Calculated properties

ordered Ga0.5Al0.5N [P4/mmm, tetragonal]
functional: PET-MAD-S 1.6+D3(BJ) (machine-learned potential)
average κL at 300 K: 24.52 W m⁻¹ K⁻¹
lattice thermal conductivity κ⊥ (normal to c) at 300 K: 25.96 W m⁻¹ K⁻¹
lattice thermal conductivity κL along c at 300 K: 21.62 W m⁻¹ K⁻¹
mean κ_lat of the monoisotopic crystal at T = 300 K: 24.70 W m⁻¹ K⁻¹

wurtzite ZnTe, (10-10) biaxial strain, ε = -0.75%
functional: PET-MAD-S 1.6 (machine-learned potential)
average κL at 300 K: 26.60 W m⁻¹ K⁻¹
lattice thermal conductivity κ⊥ (normal to c) at 300 K: 26.31 W m⁻¹ K⁻¹
lattice thermal conductivity κL along c at 300 K: 27.19 W m⁻¹ K⁻¹
mean κ_lat of the monoisotopic crystal at T = 300 K: 27.89 W m⁻¹ K⁻¹
experiment: unstrained ZnTe (F-43m): thermal conductivity = 18 W/(m K) (300 K); unstrained ZnTe (cubic, F-43m): thermal conductivity = 0.18 W/(cm K) (300 K)

ordered Mg0.8Zn0.2O [I4/mmm, tetragonal], at 9 GPa
functional: r2SCAN meta-GGA
average κL at 300 K: 33.11 W m⁻¹ K⁻¹
lattice thermal conductivity κ⊥ (normal to c) at 300 K: 37.45 W m⁻¹ K⁻¹
mean κ_lat of the monoisotopic crystal at T = 300 K: 35.46 W m⁻¹ K⁻¹

Cd4SO3 [P-43m]
functional: r2SCAN meta-GGA
average κL at 300 K: 6.702 W m⁻¹ K⁻¹
mean κ_lat of the monoisotopic crystal at T = 300 K: 6.850 W m⁻¹ K⁻¹